DFT results

Crystal, Symmetry, Case, Theory, Remark, Result, measured
Ti4Ag2LiCu, P4mm, (1+1) SL, r2SCAN+D3(BJ), -, theoretical Eg 0.0 eV, -
KLaSb, Imm2, -, MACE-MPA-0 (machine-learned potential), -, polycrystalline shear modulus in the Voigt-Reuss-Hill approximation 15.64 GPa; VRH Young's modulus 40.43 GPa; highest Gamma-point phonon wavenumber of the calculated cell 160.2 1/cm, -
MgZnSn2Se4, Pm, 2 + 2 superlattice, SevenNet-l3i5 (machine-learned potential), -, heat of formation -0.6 eV/atom, -
GaSe, -, sheet, r2SCAN+D3(BJ), -, CBM depth below vacuum 3.5 eV, -
CoPdNi2Ge2Si2, Pmm2, (1+1) SL, r²SCAN, -, density ρ 7.875 g/cm^3; mean nearest-neighbour (NN) spacing 2.356 angstrom; lattice parameter a 3.216 angstrom; b lattice parameter 6.590 angstrom; lattice constant c 4.817 angstrom; mean Co–neighbor distance (12 nearest neighbors) 2.651 angstrom, -
CoNiCu2, P2/m, (1+1) SL, GGA-PBE, -, mean Co–neighbor distance (12 nearest neighbors) 2.512 angstrom; mean Ni–neighbor distance (12 nearest neighbors) 2.511 angstrom, -
cubic BaPbO3, -, -, GGA-PBE, doubtful, density of states N(E) averaged over approximately EF ± 0.4 eV 0.134 states/eV per atom, -
CsSnBr2Cl, P4/mmm, -, MS2, -, theoretical Eg 0.6 eV, "CsSnBr2Cl (alloy, Pm-3m): band gap = 2.1 eV (diffuse reflectance)"
ordered Na0.5Li0.5Se, P63/mmc, -, r²SCAN, doubtful: it includes the strain energy of another functional's geometry, heat of formation -1.0 eV/atom, -
NbSF2, P4/mmm, -, GGA-PBE, doubtful: it includes the strain energy of another functional's geometry, heat of formation -2.1 eV/atom, -
MoTaSe2S2, P3m1, (4+4) SL, r2SCAN+rVV10, doubtful, density of states N(E) averaged over approximately EF ± 0.4 eV 0.343 states/eV per atom, -
Al2SeS, -, "sheet, two layers, parallel, Se over a hollow", LDA, -, theoretical Eg 1.6 eV, -
WSTe, -, sheet, HSE, -, theoretical minimum direct band gap 2.271 eV, -
MnFeCo2Ni2, P4mm, 1 + 1 superlattice, GGA-PBEsol, doubtful, density ρ 9.186 g/cm^3; mean nearest-neighbour (NN) spacing 2.421 angstrom; lattice parameter a 2.438 angstrom; lattice constant c 10.52 angstrom; mean Fe–neighbor distance (12 nearest neighbors) 2.469 angstrom; mean Mn–neighbor distance (12 nearest neighbors) 2.432 angstrom, -
CrNiAs, Pmm2, -, PET-OMat-S (machine-learned potential), -, heat of formation -0.1 eV/atom, -
CoFe, P-6m2, -, r²SCAN, doubtful, total magnetic moment per atom 2.2 Bohr magnetons per atom, CoFe (Pm-3m): saturation moment per atom = 2.4 μB (nearly complete atomic order)
TaSiC2, P63mc, -, GGA-PBE, -, density of states N(E) averaged over approximately EF ± 0.4 eV 0.335 states/eV per atom, -
InBr, Cmcm, -, LDA, -, hole eff. mass (directional harmonic avg.) 0.241 m_e, -
ordered ZrSSe0.5Te0.5, Cm, -, r2SCAN+D3(BJ), -, density of states N(E) averaged over approximately EF ± 0.4 eV 0.185 states/eV per atom, -
AlSbO3, Pm-3m, -, GGA-PBEsol, -, heat of formation -1.9 eV/atom, -
In, I4/mmm, -, GGA-PBEsol, -, density of states N(E) averaged over approximately EF ± 0.4 eV 0.476 states/eV per atom, -
ordered ZnSn0.5Si0.5O3, R3, -, rigid-ion Morse (force field), -, average volume per atom 10 Å³ per atom, -
Au2CuPdIn3Sn, Pm, (2+2) SL, PET-OMAD-S (machine-learned potential), -, heat of formation -0.2 eV/atom, -
MoS2, -, "sheet, 2L, θ = 180°, S atop Mo", GGA-PBE, -, ionization potential (IP) 5.4 eV, -